First-principles data

Task: estimate the r2SCAN+U fit to orders result for Cs9Mn5F24 (space group P4/mmm) (transition: Curie).
Answer: mean-field Curie temperature from energy mapping 93 K, Weiss constant from a fit to ordered spin states -81 K and spin-wave bandwidth (total-energy mapping method) 17 meV

Q: What does r2SCAN+U give for Ba5Mn3As2F10 (space group P4mm)?
A: The average volume per atom is 19.0 Å³/atom.

Q: What does r2SCAN+U give for Fe2GaF3 (space group C2)?
A: The average volume per atom is 16.8 Å³/atom.

Q: What does r2SCAN+rVV10 give for BaMgTe2 (space group I4/mcm)?
A: The average volume per atom is 33.0 Å³/atom.

Task: estimate the DFT-r2SCAN result for potassium azide (space group R-3m).
Answer: average volume per atom 20.4 Å³/atom
Experimentally, KN3 (I4/mcm) has a volume of 16.62 Å³/atom (diffraction).

Q: What does r2SCAN+rVV10 give for AsP (space group Cmc2_1)?
A: The calculated offset of the lowest direct gap above the band gap Eg in a free-standing single layer is 0.00 eV, the depth of the highest occupied state below the vacuum level in an isolated layer is 5.03 eV, the work function difference ΔΦ between the two faces of a free-standing layer is 0.00 eV, the calculated bandgap difference ΔEg (isolated layer minus bulk crystal) is 0.88 eV and the total magnetic moment per area of an isolated single layer is 0 μB per nm².

Task: estimate the r2SCAN+rVV10 result for RbYMnTe3 (space group Cmcm).
Answer: ρ_calc 4.94 g/cm^3, energy relative to the most stable decomposition products -17 meV/atom and energy of cohesion 4.00 eV per atom

Q: What does DFT-r2SCAN give for SrLaMnO4 (space group I4mm)?
A: The E_f is -3.01 eV per atom.